DFT results

NiCu, (100) film, about 8 Å thick ({111} on the underlying cubic axes), with Ag for the outermost Cu
functional: WC
remark: doubtful
DOS near EF (about ±0.2 eV): 1.100 states/eV per atom
maximum spin magnetic moment on a single atom: 0.369 μB

IrO4Ru (space group Cmmm)
functional: r2SCAN meta-GGA
DOS near EF (about ±0.4 eV): 0.457 states/eV per atom

Ga2S2Te (space group I4_1md)
functional: vdW-DF-C09
theoretical largest energy gap near the Fermi level: 2.006 eV
theoretical electronic gap between occupied and empty levels: 2.006 eV

Br2GeI2Pb (space group P2/m), sheet, 2-layer
functional: HSE03
theoretical band gap: 2.66 eV

Al10MoW (space group P312), neutral W on the Al site (site 4 of 5), 36-atom host supercell, chemical potentials taken from the elemental phases
functional: DFT (PBE)
ΔEf: 0.97 eV

GeSiW (space group I4mm), Al substitutional on Si, 1 of 9 replaced
functional: DFT (PBE)
substitutional energy: -0.12 eV

PbSi5Ge3C3 (space group Cm)
functional: PET-MAD-S 1.6 (machine-learned potential)
vt (polycrystal): 3.478 km s⁻¹
θD from elastic constants: 450.5 K

HfO4Zr (space group Pc)
functional: DFT-LDA
remark: doubtful: it includes the strain energy of another functional's geometry
E_f: -3.89 eV atom⁻¹

Ge2SiSn (space group R3m), B substitutional on Si, 1 of 7 replaced
functional: optB88-vdW
substitutional energy: 1.05 eV

CNb (110) surface (space group F-43m), 8.6 Å thick
functional: DFT-LDA
surface energy: 2.43 J m-2
expt.: CNb (Fm-3m): mean surface energy = 2.35 J/m²

BaSr3 (space group Fm-3m)
functional: PET-MAD-S 1.6 (machine-learned potential)
volume per atom: 57.5 Å^3/atom

In2O8PV (space group Amm2)
functional: WC
theoretical band gap: 2.69 eV

C38-type AlGeMn (001) surface, 17.5 Å thick
functional: DFT (PBE)
electron work function: 4.45 eV

CdMgS5Zn3 (11-20) surface (space group R3m), 7.7 Å thick
functional: DFT-LDA
mean nearest-neighbour distance: 2.280 Å
slab thickness d between the centres of the outermost atoms: 6.626 Å
smallest interatomic separation: 2.214 Å

MgZn4S5 (space group R3m)
functional: PET-MAD-S 1.6 (machine-learned potential)
volume per atom: 20.2 Å^3/atom

ferroelectric LiTaO3 (space group R3c), (11-20) surface, 5.1 Å film
functional: PBE0@PBE
theoretical band gap: 6.40 eV
expt.: bulk LiTaO3 (near-stoichiometric ferroelectric LiTaO3, R3c): optical gap = 4.7 eV (UV-visible-NIR absorption)